Calculated properties

We ran MACE-MPA-0 (machine-learned potential) on KLaTiO4 (P4/nmm, tetragonal) and found that its V/N is 14.6 A^3/atom. In experiments on it, the volume is 14.20 Å³/atom (298 K, diffraction).

We ran LDA on Cu3Sn (P63/mmc, hexagonal) (-3% biaxial strain parallel to (0001)) and found that its V/N is 13.0 A^3/atom. In the lab, unstrained Cu3Sn (Cmcm) shows a volume of 14.29 Å³/atom (293 K, diffraction).

We ran PET-MAD-S 1.6 (machine-learned potential) on NaIO2F2 (Cmcm, orthorhombic) and found that its V/N is 15.5 A^3/atom. Experiment gives it a volume of 15.43 Å³/atom (293 K, diffraction).

When ordered Mg0.5Zn0.5SnO3 (R3, rhombohedral) is calculated with PBE, the V/N is 11.8 A^3/atom.

We ran PBEsol on LiMnVF6 (P42nm, tetragonal) (-2.25% biaxial strain parallel to (110)) and found that its V/N is 11.1 A^3/atom. When unstrained LiMnVF6 (P42nm) is measured, the volume is 11.72 Å³/atom (293 K, diffraction).

We ran PET-OMat-S (machine-learned potential) on Pb3Sn2Se2Te3 (I4mm, tetragonal) (2 GPa) and found that its V/N is 31.0 A^3/atom.

When ordered In0.6Al0.4As (Cm, monoclinic) (+1.5% biaxial strain parallel to (100)) is calculated with MACE-MPA-0+D3(BJ) (machine-learned potential), the V/N is 26.5 A^3/atom.

When Sc3YAl2N6 (Cm) is calculated with PBEsol, the V/N is 13.0 A^3/atom.